First-principles data

Within GGA-PBE, ZrTiO4 (space group #12) is found to have a calculated largest energy gap near the Fermi level of 3.305 eV and a calculated occupied-unoccupied gap of 3.305 eV. Measurements on ZrTiO4 (alloy, Pbcn) find a band gap of 3.65 eV (diffuse reflectance at room temperature).